Calculated properties

HSE06 gives a substitutional Bi impurity at the vanadium site (Bi_V) in YVO4 (I4_1/amd, no. 141) (substituted fraction x = 1/6) a theoretical maximum bandgap in the neighbourhood of the Fermi energy of 3.783 eV and a theoretical energy separation between the highest filled and lowest empty states of 3.783 eV. Measurements on undoped YVO4 (I41/amd) find an optical gap of 3.7 eV (powder, 295 K, inflection point of the photoluminescence excitation edge).
r2SCAN gives K substituting for Bi (site 2 of 2) in rhombohedral BaBiO3 (R-3) (1 in 8) a theoretical maximum bandgap in the neighbourhood of the Fermi energy of 0.453 eV and a theoretical energy separation between the highest filled and lowest empty states of 0.000 eV.
HSE12 gives a substitutional Co impurity at the Zn site (Co_Zn) in cubic Zn3N2 (substituted fraction x = 1/24) a theoretical maximum bandgap in the neighbourhood of the Fermi energy of 1.261 eV, a theoretical energy separation between the highest filled and lowest empty states of 1.261 eV, a net magnetic moment of the simulation cell (spin only) of 3 μ_B and a largest atomic spin magnetic moment of 2.544 μ_B. Experimentally, Zn3N2 (cubic anti-bixbyite, Ia-3) has an optical gap of 1.31 eV (film, optical transmittance and reflectance).
HSE06 gives a substitutional P impurity at the S site (P_S) in a sheet of NbS2H (substituted fraction x = 1/18) a theoretical maximum bandgap in the neighbourhood of the Fermi energy of 1.853 eV, a theoretical energy separation between the highest filled and lowest empty states of 0.990 eV, a net magnetic moment of the simulation cell (spin only) of 1 μ_B and a largest atomic spin magnetic moment of 0.310 μ_B.
HSE06 gives a substitutional Cu impurity at the Mg site (Cu_Mg) (site 2 of 2) in MgTiSiO5 (P1, no. 1) (substituted fraction x = 1/4) (remark: doubtful) a theoretical maximum bandgap in the neighbourhood of the Fermi energy of 3.885 eV.
HISS predicts that a neutral Sb-on-Te antisite (3-fold site) in a sheet of Bi2Sb2Se3Te3 (20-atom cell) (remark: doubtful: the cells may differ in a second way, such as a distortion that only some of them made, so their differences needn't come from the stated change) has a theoretical maximum bandgap in the neighbourhood of the Fermi energy of 0.535 eV and a theoretical energy separation between the highest filled and lowest empty states of 0.398 eV.
PBEsol gives ScTaO4 (Pmn2_1, no. 31) a theoretical maximum bandgap in the neighbourhood of the Fermi energy of 4.090 eV and a theoretical energy separation between the highest filled and lowest empty states of 4.090 eV.
PBEsol gives a substitutional In impurity at the Mg site (In_Mg) (site 1 of 3) in Mg3Cd2HgTe6 (Cm, no. 8) (substituted fraction x = 1/9) a theoretical maximum bandgap in the neighbourhood of the Fermi energy of 0.843 eV and a theoretical energy separation between the highest filled and lowest empty states of 0.000 eV.
r2SCAN+rVV10 gives Br substituting for O (6-fold site) in BaZrO3 (I4/mcm) (1 in 24) a theoretical maximum bandgap in the neighbourhood of the Fermi energy of 3.532 eV and a theoretical energy separation between the highest filled and lowest empty states of 0.000 eV. Experimentally, undoped BaZrO3 (cubic perovskite, Pm-3m) has a band gap of 5.3 eV.
HSE06 predicts that the neutral Al vacancy (V_Al) in InGa2AlSb4 (P-42m, no. 111) (calculated in a cell of 32 atoms) has a theoretical maximum bandgap in the neighbourhood of the Fermi energy of 0.547 eV and a theoretical energy separation between the highest filled and lowest empty states of 0.000 eV.
r2SCAN predicts that Ba2SrB2O6 (C2/m, no. 12) has a theoretical maximum bandgap in the neighbourhood of the Fermi energy of 4.237 eV and a theoretical energy separation between the highest filled and lowest empty states of 4.237 eV.
HSE06 gives the neutral As vacancy (V_As) (site 3 of 5) in Al7P2As5 (Cm, no. 8) (calculated in a cell of 42 atoms) a theoretical maximum bandgap in the neighbourhood of the Fermi energy of 0.707 eV, a theoretical energy separation between the highest filled and lowest empty states of 0.588 eV, a net magnetic moment of the simulation cell (spin only) of 1 μ_B and a largest atomic spin magnetic moment of 0.069 μ_B.
HSE06 gives the neutral Se vacancy (V_Se) (site 6 of 6) in a sheet of SnPt3S2Se6 (calculated in a cell of 36 atoms) (remark: doubtful) a theoretical maximum bandgap in the neighbourhood of the Fermi energy of 0.830 eV and a theoretical energy separation between the highest filled and lowest empty states of 0.830 eV.
r2SCAN predicts that a neutral S-on-Cd antisite defect (S_Cd) in CdZn3S2Se2 (Pm, no. 6) (calculated in a cell of 32 atoms) has a theoretical maximum bandgap in the neighbourhood of the Fermi energy of 1.529 eV and a theoretical energy separation between the highest filled and lowest empty states of 1.529 eV.
r2SCAN predicts that a substitutional Ti impurity at the Zr site (Ti_Zr) in SrZrTeO6 (P312, no. 149) (substituted fraction x = 1/6) has a theoretical maximum bandgap in the neighbourhood of the Fermi energy of 3.277 eV and a theoretical energy separation between the highest filled and lowest empty states of 3.277 eV.
r2SCAN predicts that a neutral As-on-P antisite (site 2 of 6) in In2Ga2P3As (Pm) (32-atom cell) has a theoretical maximum bandgap in the neighbourhood of the Fermi energy of 0.864 eV and a theoretical energy separation between the highest filled and lowest empty states of 0.864 eV.